DFT results

RPBE gives trigonal Mg₂PbSe₃ (space group P-3m1) a formation energy of -0.92 eV per atom.
r2SCAN meta-GGA predicts that CoCuAl2 (space group Pmc21) (remark: doubtful: it includes the strain energy of another functional's geometry) has a formation energy of -0.29 eV per atom.
PBE+D3(BJ) predicts that orthorhombic MgZnBr₂I₂ (space group Pmm2) (remark: doubtful) has a hole mass (harmonic mean over directions) of 1.111 m_e.
r2SCAN meta-GGA gives AlB2-type VB₂ (space group P6/mmm) (+1.6% strain applied along the [1-100] axis) a volume of 7.9 Å³ per atom. When unstrained VB2 (P6/mmm) is measured, the volume is 7.82 Å³/atom (diffraction).
DFT-LDA predicts that 8H-ZnS has a volume of 19.0 Å³ per atom. Experiment gives it a volume of 19.71 Å³/atom (8-layer polytype, diffraction).
GGA-PBEsol predicts that hexagonal In₂SeS (space group P-6m2) has a calculated smallest direct gap of 0.337 eV.
PET-OMat-S (machine-learned potential) predicts that cubic AgMgSrN (space group F-43m) has a lowest optical phonon at the zone centre (negative if imaginary) of -166.2 cm⁻¹.
GGA-PBEsol gives cubic NbSrO₃ a bulk modulus of 190 GPa.